We ran r2SCAN on ordered YSb0.2As0.8 (space group Immm) (constrained to the Sc5SbAs4 lattice) and found that its calculated band gap is 0.00 eV.

When In3Ga3Sb2P4 (space group Cm) is calculated with r²SCAN+SOC, the calculated smallest direct gap is 0.360 eV.

When magnesium gallium selenide (space group Fd-3m) (constrained to the MgSc2Se4 lattice) is calculated with r2SCAN (remark: without LO-TO splitting), the top optical phonon is 245 cm-1.

We ran MGGAC on Al5P2AsSb2 (space group R3m) (-3% biaxial strain in the (0001) plane, other dimensions held) and found that its calculated smallest direct gap is 1.741 eV.

We ran r2SCAN on Ta3W2Ru (space group P4/mmm) and found that its calculated band gap is 0.00 eV.

We ran PBEsol on Li2Be2PSb (space group P4mm) and found that its elastic constant C13 is 22.97 GPa, its elastic constant C33 is 89.77 GPa, its elastic constant C44 is 33.00 GPa, its Poisson's ratio (Hill average) is 0.282, its longitudinal speed of sound in a polycrystal is 5.149 km/s and its transverse speed of sound in a polycrystal is 2.837 km/s.

We ran r²SCAN+SOC on LaRhIn2 (space group Cmcm) and found that its density of states within about 0.2 eV of the Fermi level is 0.414 states/eV per atom.

We ran r²SCAN+SOC on La4Pd2Zn2BC (space group I4/mmm) (-1.2% uniaxial strain along [100]) and found that its volume is 23.3 Å³/atom.

We ran HSE06 on La2NiO2 (space group I4/mmm) (remark: doubtful: the cell is unstable against strain in DFT) and found that its elastic constant C44 is 54.95 GPa, its Poisson's ratio (Hill average) is 0.265, its longitudinal speed of sound in a polycrystal is 4.930 km/s, its transverse speed of sound in a polycrystal is 2.788 km/s and its elastic Debye temperature is 357.1 K.

We ran PBEsol on Rb2ZrBr6 (space group Fm-3m) (remark: without LO-TO splitting) and found that its top optical phonon is 227 cm-1.

We ran HLE16 on Fr2TlInBr6 (space group Fm-3m) and found that its mean electronic relative permittivity is 2.992, its long-wavelength refractive index (mean over directions) is 1.730 and its birefringence (extraordinary less ordinary index) is 0.000.

When Rb2CdF2Cl2 (space group I4/mmm) (pressure: 6 GPa) is calculated with AM05 (remark: without LO-TO splitting), the top optical phonon is 408 cm-1.

When Mg2CdSc6In3 (space group C2/m) (+1.2% biaxial strain in the (100) plane) is calculated with r2SCAN, the lowest optical phonon at the zone centre (negative if imaginary) is 52.84 cm⁻¹.

We ran PBEsol on RbCdPBr3Cl3 (space group P1) and found that its bulk modulus is 4 GPa.

We ran MACE-MPA-0 (machine-learned potential) on BeCd4Se5 (space group I-4) and found that its shear modulus (Hill average) is 16.88 GPa, its Young's modulus (Hill average) is 45.07 GPa, its elastic constant C11 is 63.31 GPa, its elastic constant C12 is 33.10 GPa, its elastic constant C13 is 38.75 GPa and its elastic constant C33 is 60.80 GPa.

We ran AM05 on 15R-SiC (space group R3m) (+1.6% uniaxial strain along [11-20], other dimensions held) and found that its calculated smallest direct gap is 3.119 eV. As measured, unstrained SiC (3C, F-43m) has a smallest direct gap of 6.0 eV (298 K).

We ran SOGGA on ScPt2In (space group P4/mmm) and found that its calculated band gap is 0.00 eV.

We ran r2SCAN on CaMgSi2P4 (space group I-4) and found that its density is 2.389 g/cm³, its mean distance to the nearest neighbour is 2.354 Å, its lattice constant a is 6.257 Å, its lattice constant c is 8.681 Å, its mean distance from Mg to its 4 nearest neighbours is 2.646 Å and its mean distance from Ca to its 4 nearest neighbours is 2.819 Å.

We ran SevenNet-l3i5 (machine-learned potential) on CaZnPb (space group P63mc) (at 0.5 GPa) (remark: without LO-TO splitting) and found that its top optical phonon is 165 cm-1.

When ScHfN2 (space group R-3m) is calculated with r2SCAN, the resistivity from phonons at 300 K (in the basal plane) is 10.92 μΩ cm, the resistivity from phonons at 300 K (along c) is 10.93 μΩ cm, the electron-phonon coupling constant λ is 0.438 and the electrons' mean free path at 300 K is 9.811 nm.

When CaPdGa6 (space group P4/mmm) is calculated with HSE06 (remark: without LO-TO splitting), the top optical phonon is 257 cm-1.

When Ta2Se (space group P4/nmm) (biaxial ε∥ = +3%, (001) plane) is calculated with vdW-DF, the volume is 21.6 Å³/atom. In experiments on unstrained Ta2Se (P4/nmm), the volume is 18.67 Å³/atom (diffraction).

When Cr8Al3C (space group P422) is calculated with BEEF-vdW, the volume is 12.0 Å³/atom.

We ran PET-MAD-S 1.6 (machine-learned potential) on Ti2Al (space group P6_3/mmc) and found that its volume is 16.6 Å³/atom.

When V2Se3 (space group R-3c) is calculated with PBEsol (remark: not the ground state; doubtful), the energy of formation is -0.70 eV/atom.

When Hf2OSe (space group P6_3/mmc) is calculated with PBEsol, the calculated band gap is 0.00 eV.

When MgSn2O5 (space group Cmcm) is calculated with PET-OMat-S+D3(BJ) (machine-learned potential), the volume is 13.3 Å³/atom.

When Ba3Sr3P3ICl2 (space group Cm) (biaxial ε∥ = -3.6%, (001) plane) is calculated with HSE06, the calculated band gap is 1.95 eV.

When AlCoCuNi (space group Pmmm) is calculated with HSE06 (remark: doubtful), the energy of formation is -0.28 eV/atom.

We ran r²SCAN+SOC on In4N2PAs (space group P3m1) and found that its density of states within about 0.2 eV of the Fermi level is 0.083 states/eV per atom.

We ran r²SCAN+D3(BJ) on Ti3Te4S2 (space group P1) (remark: doubtful: the cell and its end members may not have kept one structure) and found that its energy of mixing from TiTe2 and TiS2 in the R3m structure is 1.800 meV/atom.

When AgCuZnGeSe4 (space group I-4) is calculated with HSE06, the calculated smallest direct gap is 1.070 eV.